Simulation summary

Hg₂Pb₂Te₇Zn₃ (space group R3m, no. 160)
functional: HSE06
mean atomic volume: 35.6 Å^3/atom

SSe₄Sn₂Te₃Ti₂ (space group P1, no. 1)
functional: HSE06
mean atomic volume: 33.8 Å^3/atom

CuPdSrZn (space group R3m, no. 160)
functional: vdW-DF3-opt2
mean atomic volume: 20.9 Å^3/atom

RbNaCdTe2 (space group I-4m2)
functional: r2SCAN+D4
mean atomic volume: 34.6 Å^3/atom

HfIn₄Ta (space group P4/mmm, no. 123), biaxially strained by -2% in the (001) plane
functional: MACE-MPA-0 (machine-learned potential)
mean atomic volume: 21.8 Å^3/atom

AgAuCs₂Te₂ (space group P6̄m2, no. 187), [0001] axis strained uniaxially by +1%
functional: HSE06
mean atomic volume: 37.7 Å^3/atom

SrCuBi (space group I41md)
functional: HSE06
mean atomic volume: 28.5 Å^3/atom

SnGe4 (space group R3m), -1.6% uniaxial strain along [0001]
functional: PET-OMat-S (machine-learned potential)
mean atomic volume: 26.2 Å^3/atom

Cs2AuCl (space group Cmcm)
functional: PET-OMat-S+D3(BJ) (machine-learned potential)
mean atomic volume: 41.2 Å^3/atom

Sn5GeSi3C3 (space group Cm)
functional: LDA
mean atomic volume: 19.5 Å^3/atom

LaO₂Rb (space group R3̄m, no. 166)
functional: PBEsol
mean atomic volume: 19.3 Å^3/atom
measured: volume = 19.82 Å³/atom (diffraction)

HgSe₄TeZn₄ (space group Imm2, no. 44)
functional: Stillinger-Weber (force field)
mean atomic volume: 24.8 Å^3/atom

Al₄InP₅ (space group I4̄, no. 82)
functional: HISS+SOC
mean atomic volume: 21.2 Å^3/atom

Cu₂I₄Zn (space group I4̄2m, no. 121)
functional: PBEsol
mean atomic volume: 29.8 Å^3/atom

TlHgRhI6 (space group P312)
functional: r2SCAN-L
mean atomic volume: 40.2 Å^3/atom

BaH₈PdPtSr (space group Cm, no. 8)
functional: r²SCAN
mean atomic volume: 13.3 Å^3/atom

As₂Cu₃W (space group P4̄m2, no. 115)
functional: r²SCAN
mean atomic volume: 14.7 Å^3/atom

KLu2TaO6 (space group C2/m)
functional: HSE06
mean atomic volume: 13.6 Å^3/atom

LaSe₂ (lanthanum diselenide) (space group C2/m, no. 12)
functional: r²SCAN
mean atomic volume: 29.8 Å^3/atom

BiIn₂Te (space group R3̄m, no. 166)
functional: r²SCAN
mean atomic volume: 30.4 Å^3/atom

Ac₂O₂Se (space group P3̄m1, no. 164)
functional: PBEsol
mean atomic volume: 22.4 Å^3/atom

Ag₂BrCs₃ (space group P4/mmm, no. 123)
functional: r²SCAN
mean atomic volume: 42.7 Å^3/atom

Al₂NP (space group P3m1, no. 156), biaxially strained by +1.6% in the (112̄0) plane
functional: PBEsol
mean atomic volume: 15.2 Å^3/atom

IrB4 (space group R-3m)
functional: r²SCAN
mean atomic volume: 8.4 Å^3/atom